When Cr₂InCl₆(101̄1) surface [No. 162] (slab thickness = 12.7 Å) is calculated with r2SCAN meta-GGA, the work function is 4.94 eV.

We ran optPBE-vdW on a neutral missing W atom (v_W) (site 3 of 3) in Hf₃Ti₂W₃C₄ [No. 156] (48-atom cell, μ_i = μ_i(pure element)) (remark: doubtful: it includes the strain energy of another functional's geometry) and found that its defect formation energy is 1.59 eV.

We ran r2SCAN+rVV10 on a neutral N interstitial in Zr3N2S [P63/mmc] (48-atom cell, from the pure elements) and found that its defect formation energy is 1.81 eV.

When AuBi₂Sb(101̄0) surface [No. 166] (slab thickness = 5.0 Å) is calculated with r2SCAN meta-GGA, the density of states within about 0.2 eV of the Fermi level is 0.238 states/eV per atom.

When Sb substituting for Ga (Sb_Ga) in gallium monoarsenide (1 out of 16) is calculated with r2SCAN meta-GGA, the lattice constant a is 5.725 Å, the mean distance from the doped site to its 4 nearest neighbours is 2.753 Å and the change in volume per atom is 3.125 %.

When a two-dimensional crystal of PdP₂S₆ [No. 5] (3-layer) is calculated with HSE06+D3, the computed band gap is 1.43 eV.

When Pb substituting for Lu (Pb_Lu) in LiLuC₂O₆ [No. 148] (1 out of 4) is calculated with optB88-vdW, the computed widest gap near the Fermi level is 3.807 eV and the computed gap between filled and empty levels is 0.000 eV.

We ran DFT (PBEsol) on NbMoHf2O8 [C222] and found that its volume is 13.4 Å³/atom.

When a neutral missing Ni atom (v_Ni) (next to 5 Si and 3 Ti) in Ti₂CoNi₂Si₄ [No. 156] (36-atom cell, μ_i = μ_i(pure element)) is calculated with MACE-MPA-0 (machine-learned potential), the defect formation energy is 2.01 eV.

When a neutral Ge antisite on the Pb site (Ge_Pb) in Ag₂PbGeS₄ [No. 40] (32-atom simulation cell) is calculated with AM05, the computed widest gap near the Fermi level is 1.280 eV and the computed gap between filled and empty levels is 1.280 eV. Experiment gives undoped Ag2PbGeS4 (Ama2) a band gap of 1.82 eV (absorption onset).

We ran r2SCAN+rVV10 on Cs2P2MnSe6 [P21/c] and found that its computed widest gap near the Fermi level is 1.703 eV and its computed gap between filled and empty levels is 1.703 eV. In experiments on it, the band gap is 2.19 eV (powder, 295 K, diffuse reflectance).

When a neutral missing Zr atom (v_Zr) (site 1 of 2) in ordered Zr₀.₅Ti₀.₅N [No. 164] (48-atom cell, μ_i = μ_i(pure element)) is calculated with MACE-MPA-0 (machine-learned potential), the defect formation energy is 3.03 eV.